Computed values

Task: estimate the LDA result for InScAl3Sb5 [Imm2].
Answer: calculated band gap 0.55 eV

Task: estimate the r²SCAN result for Sc2TaPt3 [Immm].
Answer: density 13.03 g/cm³, mean distance to the nearest neighbour 2.705 Å, lattice constant a 3.402 Å, lattice constant b 4.311 Å, lattice constant c 14.88 Å and mean distance from the Ta site to its 8 nearest neighbours 2.697 Å

Task: estimate the HSE06+D3(BJ) result for Mo2W2SeS7 [P1].
Answer: hole mass (harmonic mean over directions) 0.590 m_e, shear modulus (Hill average) 56.59 GPa, Young's modulus (Hill average) 135.8 GPa, highest zone-centre vibration of the computed cell 478.6 cm⁻¹, energy of mixing from WMoSe4 and WMoS4 in the Cm structure 2.067 meV/atom and Poisson's ratio (Hill average) 0.200

Q: What does PBEsol give for MoZrCN [P-6]?
A: The lowest optical phonon at the zone centre (negative if imaginary) is 154.7 cm⁻¹.

Task: estimate the SevenNet-0 (machine-learned potential) result for K2ThPbSeS3 [Pm].
Answer: energy of formation -1.40 eV per atom

Q: What does SOGGA give for Li6PO5I [F-43m]?
A: The lowest optical phonon at the zone centre (negative if imaginary) is 121.4 cm⁻¹, the mean electronic relative permittivity is 3.214, the long-wavelength refractive index (mean over directions) is 1.793 and the birefringence (extraordinary less ordinary index) is 0.000.

Q: What does MACE-MPA-0 (machine-learned potential) give for Ru4Mo3Ti [P-6m2]?
A: The volume is 14.7 Å³ per atom.

Task: estimate the HSE06 result for PtSn2HfS8 [C2/m] ((100)-plane biaxial strain: -3%) (remark: without LO-TO splitting).
Answer: top optical phonon 350 cm⁻¹

Task: estimate the r²SCAN result for SnZrScN [P-6m2].
Answer: resistivity at 300 K 27.5 μΩ cm

When NbLiO3 (R3c) is measured, the band gap is 4.0 eV (approximate value).
Q: What does GW (G₀W₀@PBEsol) give for ferroelectric NbLiO3 [R3c]?
A: The calculated band gap is 5.27 eV.

Q: What does GLLB-SC give for MgPb2SSe2 [Imm2] (under uniaxial strain of -0.75% in the [100] direction)?
A: The calculated band gap is 1.17 eV.

Experiment gives unstrained InNb3 (Pm-3n) a volume of 18.64 Å³/atom (diffraction).
Task: estimate the r2SCAN+SOC result for β-W-type InNb3 ((110)-plane biaxial strain: -1%).
Answer: volume 18.7 Å³ per atom